DFT results

Ni2PSe (space group P-6m2) by PBE => ΔE_f -0.29 eV/atom
AlMnIr2 (space group P4/mmm) by r2SCAN => ΔE_f -0.75 eV/atom
Cs2PbO2 (space group P-1) by r2SCAN+rVV10 => cell volume per atom 27.6 Å3/atom
Re3SiAs6 (space group R-3m) by r2SCAN+rVV10 => ρ_calc 10.45 g cm⁻³, cohesive energy (E_coh) 4.89 eV/atom
CoRbO2 (space group Ima2) by r2SCAN+rVV10 => cell volume per atom 16.0 Å3/atom
Sc7NiBr12 (space group R-3) by r2SCAN+rVV10 => ρ_calc 4.28 g cm⁻³, signed distance to the hull of all other phases (positive above) -6 meV per atom, cohesive energy (E_coh) 4.31 eV/atom
hexagonal LiKSO4 by DD-r2SCANH => excess of the smallest direct bandgap over the fundamental bandgap at the DD-r2SCANH level 0.09 eV
MnCeGe (space group P4/nmm) by PBE => ΔE_f -0.42 eV/atom
InCrB2O6 (space group R-3) by PBEsol+DMFT at 600 K => magnetic-ion share of the DOS at whichever edge of that gap has the smaller share 82 %
BiPd2Y (space group Fm-3m) by r2SCAN => ρ_calc 10.36 g cm⁻³, cohesive energy (E_coh) 4.41 eV/atom, density of states at the Fermi level 0.27 per eV per atom
Heusler MnCo2Si (space group Fm-3m) by r2SCAN => B_0 238 GPa
monoclinic SnCsCl3 (space group P2_1/c) by r2SCAN => ΔE_f -1.66 eV/atom
YPt2B2C (space group I4/mmm) by r2SCAN => ΔE_f -0.70 eV/atom
CoO (space group F-43m) by r2SCAN+U => cell volume per atom 11.9 Å3/atom; vs experiment: CoO (Fm-3m): volume 9.71 Å³/atom (diffraction)
Co2Ni3MgO8 (space group R-3m) by r2SCAN => ΔE_f -1.46 eV/atom
GaRbBr4 (space group I4_1/a) by HSE06 => calculated band gap 4.50 eV
ScPb2SbO6 (space group R3) by HSE06 => calculated smallest direct band-gap energy E_g,dir 4.09 eV
PdAgCsCl6 (space group F-43m) by r2SCAN => cell volume per atom 27.8 Å3/atom
Eu2SiO4 (space group P2_1/m) by PBE => cell volume per atom 15.3 Å3/atom; vs experiment: Eu2SiO4 (Pnma): volume 14.10 Å³/atom (diffraction)
CaRuO3 (space group Pnma) by PBE => largest atomic magnetic moment 1.09 μ_B, net magnetization 0.40 T, modulus of the electron spin polarization P(E_F) 79 %, lowest energy among non-FM spin configurations, referenced to FM 5 meV per magnetic atom
Li3BN2 (space group P4_2/mnm) by r2SCAN => ρ_calc 1.78 g cm⁻³, signed distance to the hull of all other phases (positive above) -200 meV per atom, cohesive energy (E_coh) 4.37 eV/atom; vs experiment: Li3BN2 (α, tetragonal, P42212): density 1.75 g/cm³ (experimental density)
GaFe2MnHf2 (space group Cmcm) by r2SCAN => largest atomic magnetic moment 2.75 μ_B, net magnetization 0.00 T, modulus of the electron spin polarization P(E_F) 0.0 %, lowest energy among non-FM spin configurations, referenced to FM -19 meV per magnetic atom
MnCoLaRaO6 (space group P-1) by r2SCAN+U => cell volume per atom 12.6 Å3/atom
Cs5S2Cl (space group Pna2_1) by r2SCAN+rVV10 => elastic shear modulus 6.4 GPa, modulus of elasticity 16.6 GPa
Sb4H3Cl9 (space group Pm) by r2SCAN+D4 => calculated band gap 3.27 eV
NaBeP (space group P4/nmm) by r2SCAN => ρ_calc 2.22 g cm⁻³, signed distance to the hull of all other phases (positive above) 25 meV per atom, cohesive energy (E_coh) 3.32 eV/atom
WTa3C3 (space group P2/m), ISPIN = 1 by r2SCAN => ΔE_f -0.56 eV/atom
MnOF (space group P41212), transition: Curie by r2SCAN+U fit to orders => Curie–Weiss temperature Θ_CW from exchange parameters fitted to magnetic orderings 182 K, magnon bandwidth W from a fit to the energies of magnetic configurations 36 meV, D_sw (energy-mapping method) 43 meV Å²
Ta2SnO6 (space group C2/c) by PBE => cell volume per atom 13.4 Å3/atom; vs experiment: Ta2SnO6 (Cc): volume 12.85 Å³/atom (diffraction)
Fe2O5As (space group C2/c) by r2SCAN+U => cell volume per atom 12.1 Å3/atom
Na2CsI3 (space group Immm) by r2SCAN+rVV10 => ΔE_f -1.54 eV/atom
Pd3Ca4Si13 (space group P4mm) by r2SCAN => magnetic moment 0.00 μB per atom